V$_3$AlO$_6$ [No. 146] by SevenNet-0 (machine-learned potential) → mean atomic volume 10.3 Å³/atom
barium vanadium sulfide (BaVS$_3$) [No. 194], under +4.5% shear between [0001] and [1$\bar{1}$00] by optB88-vdW → calculated energy gap 0.00 eV
PbAl$_2$Mn$_2$Si [No. 99], ↑↓↑↓ spin stacking of (100) planes by LDA → crystallographic density D$_x$ 7.154 g/cm3, mean distance to the closest neighbouring atom 2.453 Å
Cu$_2$V$_6$NaO$_{12}$ [No. 147] by PBE+U → mean atomic volume 11.2 Å³/atom
ZnPbSe$_2$ [No. 166], -1.2% isotropic strain within the (0001) plane by PBEsol → unit-cell edge length a 3.938 Å, lattice parameter c 20.25 Å, crystallographic density D$_x$ 7.884 g/cm3, mean distance to the closest neighbouring atom 2.753 Å, shortest Se–X distance (X in the first shell) 2.664 Å, distance from selenium to the furthest atom in its first coordination sphere 3.019 Å
NiPt$_2$Fe [No. 47] by PBEsol → distance from iron to the furthest atom in its first coordination sphere 2.692 Å
AgW$_3$ [No. 10] by EAM (force field) (remark: without LO-TO splitting) → highest phonon wavenumber at q = 0 (without LO–TO splitting) 220 cm-1
α-Mg3Bi2 [P-3m1] by PBEsol+SOC → shear modulus (VRH average) 13.56 GPa, aggregate Young's modulus Y (VRH) 36.29 GPa, elastic constant C$_{11}$ 55.29 GPa, elastic constant C$_{12}$ 35.94 GPa, elastic constant C$_{13}$ 23.35 GPa, elastic constant C$_{33}$ 61.33 GPa [measured: shear modulus 13.4 GPa (resonant ultrasound spectroscopy), Young's modulus 36 GPa (by resonant ultrasound spectroscopy)]